DFT results

ScInTe3 (Cmc21), -3% uniaxial strain along [100]; rev-vdW-DF2; calculated E_g^dir 0.369 eV
YbRuIn2 (Cmcm); LDA (remark: 4f levels left out); calculated E_gap 0.00 eV
Pd8AgAu (P2/m); vdW-DF3-opt1; near-Fermi-level density of states (DOS, window half-width ≈ 0.2 eV) 1.760 states/eV per atom
Zr3S5Se (P3m1); LDA (remark: doubtful: it includes the strain energy of another functional's geometry); heat of formation -1.55 eV/atom
ordered Li0.5Na0.5BiTi2O6 (Amm2); r2SCAN (remark: doubtful); hole conductivity effective mass (directional harmonic mean) 1.231 m0
epsilon-indium monoselenide (P-6m2); LDA; calculated E_gap 0.17 eV; vs measured: band gap 1.31 eV (4 K, near-band-edge photoluminescence peak)
LiNbO2 (P63/mmc), +3% uniaxial strain along [1-100], other dimensions held; PET-OMAD-S (machine-learned potential); ΔE vs. the undeformed cell 10.94 meV atom⁻¹; uniaxial stress σ (positive in tension) 11.81 GPa
VMoS2Te2 (R3m), on the lattice of WMoS2Te2; HSE06+D3(BJ); calculated E_gap 0.00 eV
Ir7In (Fm-3m); MACE-MPA-0 (machine-learned potential) (remark: without LO-TO splitting); ω_max(Γ) 198 cm^-1
Hf3Ta2N5 (C2/m); PET-MAD-S 1.6 (machine-learned potential); average volume per atom 11.3 A^3/atom
PdAu2Zn5 (I4/mmm), at 8 GPa; PBEsol; calculated E_gap 0.00 eV
Cs3Tl2GaO6 (C2/m); revPBE0; calculated E_g^dir 3.343 eV
RuPd5 (C2/m), +1.6% uniaxial strain along [100], other dimensions held; PBEsol; near-Fermi-level density of states (DOS, window half-width ≈ 0.2 eV) 1.641 states/eV per atom; ΔE vs. the undeformed cell 3.909 meV atom⁻¹; uniaxial stress σ (positive in tension) 5.347 GPa
MnCo4MgAl2 (Pmmm); PBEsol+DMFT; largest lasting magnetic moment of any d shell in the paramagnetic regime 3.161 μ_B; highest instantaneous on-site magnetic moment of the d electrons 3.407 μ_B
TiMoS3Se (R3m); BEEF-vdW; heat of formation -0.98 eV/atom
Ta6FeAl2 (P-62m); MACE-MPA-0 (machine-learned potential) (remark: without LO-TO splitting); ω_max(Γ) 268 cm^-1
CoRuAs2 (P21/m), on the lattice of CoRuP2; PBEsol; calculated E_gap 0.00 eV
Pt3In2 (P63/mmc), -1% uniaxial strain along [1-100]; r2SCAN; ΔE vs. the undeformed cell 1.218 meV atom⁻¹; uniaxial stress σ (positive in tension) -2.180 GPa
K2CoTe2 (Ibam), no spin; PBEsol (remark: doubtful: the average over energy may be far from the value at the Fermi level itself, and can even change the other way); near-Fermi-level density of states (DOS, window half-width ≈ 0.4 eV) 1.046 states/eV per atom
Pd3In (Fm-3m); PET-OMat-S (machine-learned potential); lowest optical phonon frequency at Γ (imaginary shown as negative) 121.3 cm^-1
MnCoCdSi (P4mm), +1.2% biaxial strain in the (100) plane; PET-OMat-S (machine-learned potential); ΔE vs. the undeformed cell 2.693 meV atom⁻¹; mean in-plane stress (negative in compression) 2.610 GPa
H4CrO2I2 (Pmna), at 2.5 GPa; revM06; magnetic moment per atom 0.44 μ_B/atom
NiAgCu6 (Pmm2), -1% biaxial strain in the (010) plane; r2SCAN; lattice parameter a 2.587 Å; lattice parameter b 8.468 Å; lattice constant c 4.360 Å; crystallographic density D_x 9.525 g/cm^3; mean nearest-neighbour distance 2.500 Å; shortest center-to-vertex distance in the Ni coordination polyhedron 2.471 Å
Ti3S4SeTe (P3m1); LDA; near-Fermi-level density of states (DOS, window half-width ≈ 0.2 eV) 0.338 states/eV per atom
AuSnBi (F-43m); rVV10 (remark: without LO-TO splitting); ω_max(Γ) 85 cm^-1
ordered Ba0.5Sr0.5Ga (P2/m), P-1 order with 56% unlike pairs; PBEsol (remark: doubtful: the cells may differ in a second way, such as a distortion that only some of them made, so their differences needn't come from the stated change); average volume per atom 35.6 A^3/atom
V5S4Se6 (P3m1), -1.2% uniaxial strain along [1-100]; r2SCAN+D3(BJ); mean strain normal to the load axis 0.269 %
C8H10 (Pbca); r2SCAN+D3(BJ) (remark: doubtful: two programs disagree under rVV10); average volume per atom 9.1 A^3/atom; vs measured: volume 9.77 Å³/atom (150 K, diffraction)
Ag2CdSiSTe3 (P1), P1 order with 50% unlike pairs; PBEsol; average volume per atom 28.0 A^3/atom
NbV5C2As2 (Amm2); TM (remark: doubtful); near-Fermi-level density of states (DOS, window half-width ≈ 0.2 eV) 0.696 states/eV per atom
Au2WS4 (I-42m); r2SCAN+rVV10; elastic stiffness coefficient c13 15.80 GPa; elastic stiffness coefficient c33 27.91 GPa; elastic stiffness coefficient c44 14.55 GPa; Poisson's ratio (Voigt–Reuss–Hill average) 0.243
BaIrPb (P4/nmm); HSEsol; calculated E_gap 0.00 eV